{"formula": "Li3P7", "sg": "P2_12_12_1, no. 19", "xc": "r²SCANh", "mean atomic volume [Å3/atom]": 20}
{"formula": "RbNi2Se2", "sg": "I4/mmm, no. 139", "xc": "r2SCAN meta-GGA", "mean atomic volume [Å3/atom]": 21}
{"formula": "BiFeO4", "sg": "I4_1md, no. 109", "xc": "r²SCAN+U", "mean atomic volume [Å3/atom]": 12}
{"formula": "H3PO2Cl", "sg": "P1, no. 1", "xc": "r²SCAN+D4", "mean atomic volume [Å3/atom]": 13}
{"formula": "BaBi2O6", "sg": "P-31m", "xc": "r2SCAN meta-GGA", "mean atomic volume [Å3/atom]": 17}
{"formula": "UNi2P2", "sg": "I4/mmm, no. 139", "xc": "r2SCAN meta-GGA", "mean atomic volume [Å3/atom]": 14}
{"formula": "BaHfF6", "sg": "Fm-3m, no. 225", "xc": "PBE0", "mean atomic volume [Å3/atom]": 24}
{"formula": "beta-NaFeO2-type LiInSe2", "xc": "r²SCAN+rVV10", "mean atomic volume [Å3/atom]": 26}
{"formula": "MnTaO3F", "sg": "Pc, no. 7", "xc": "r²SCAN+U", "mean atomic volume [Å3/atom]": 12}
{"formula": "Sr3Co2O8", "sg": "R-3m, no. 166", "xc": "r2SCAN meta-GGA", "mean atomic volume [Å3/atom]": 13}
{"formula": "Ba2TiGeO6", "sg": "Fm-3m, no. 225", "xc": "r2SCAN meta-GGA", "mean atomic volume [Å3/atom]": 12}
{"formula": "Ac2PdGe", "sg": "Fm-3m", "xc": "r2SCAN meta-GGA", "mean atomic volume [Å3/atom]": 29}
{"formula": "ScAg2Al", "sg": "Fm-3m, no. 225", "lab value": "volume = 17.68 Å³/atom (diffraction)", "xc": "r2SCAN meta-GGA", "mean atomic volume [Å3/atom]": 18}
{"formula": "CuCo3O4", "sg": "Cmce, no. 64", "xc": "r²SCAN+U", "mean atomic volume [Å3/atom]": 10}
{"formula": "KB2H7", "sg": "Imm2, no. 44", "xc": "DFT (PBE)", "mean atomic volume [Å3/atom]": 12}
{"formula": "SnBr2", "sg": "C2/c, no. 15", "xc": "r2SCAN meta-GGA", "mean atomic volume [Å3/atom]": 42}